Simulation summary

MACE-MPA-0 (machine-learned potential) run on AlScO₃ (space group No. 9) finished: lowest Γ-point phonon frequency excluding acoustic modes (imaginary reported as negative) = 142.3 cm⁻¹
GGA-PBE run on Zr₃Y (space group No. 221) finished: Poisson's ratio (Hill) = 0.332, longitudinal wave speed c_L in a polycrystal = 4.261 km s⁻¹, transverse sound velocity v_t of the polycrystalline aggregate = 2.138 km s⁻¹, Θ_D (elastic) = 244.5 K
r²SCAN run on InSb finished: mean atomic volume = 35.3 A^3/atom; vs experiment: volume 34.12 Å³/atom (diffraction)
PBE+D3(BJ) run on SnSSe (space group No. 160) finished: mean atomic volume = 22.9 A^3/atom
rev-vdW-DF2 run on Ge4SnC3 (space group P3m1), +1.5% biaxial strain in the (0001) plane finished: DOS within ~0.2 eV of E_F = 0.210 states/eV per atom
GGA-PBEsol run on cubic CrKRb₂F₆ finished: ρ = 3.688 g/cm^3, average nearest-neighbor distance ⟨d_NN⟩ = 2.209 Å, lattice parameter a = 8.781 Å, average Cr-site bond length (6 nearest neighbors) = 1.911 Å; vs experiment: a = 8.817 Å (diffraction)
HSE06@PBE run on defect chalcopyrite Ga₂CdS₄ (space group No. 82) finished: calculated minimum direct band gap = 2.991 eV; vs experiment: smallest direct gap 3.25 eV (thiogallate, 300 K, forbidden transition, optical)
PET-MAD-S 1.6 (machine-learned potential) run on TiSiC₂ (space group No. 156) finished: VRH shear modulus G = 105.6 GPa, Young's modulus (Voigt–Reuss–Hill average) = 265.7 GPa, elastic constant C11 = 356.1 GPa, elastic constant C12 = 103.9 GPa, elastic constant C13 = 86.32 GPa, elastic constant C33 = 380.0 GPa
r2SCAN+D3(BJ) run on AlB₃N₄ (space group No. 44) (remark: doubtful) finished: reciprocal of the direction-averaged inverse hole effective mass = 1.143 m0
PET-OMat-S (machine-learned potential) run on Ag3Cu2NiSn2 (space group Pmm2), -1.5% biaxial strain in the (010) plane finished: strain-induced change in total energy = 2.685 meV per atom, mean in-plane normal stress in the tension-positive convention = -1.679 GPa
GGA-PBEsol run on L12 Pt3Sn (space group Pm-3m) finished: mean atomic volume = 16.1 A^3/atom; vs experiment: volume 16.00 Å³/atom (diffraction)
WC run on PbTi2GeO6 (space group P4mm) (remark: doubtful) finished: conduction-band effective mass = 1.07 m0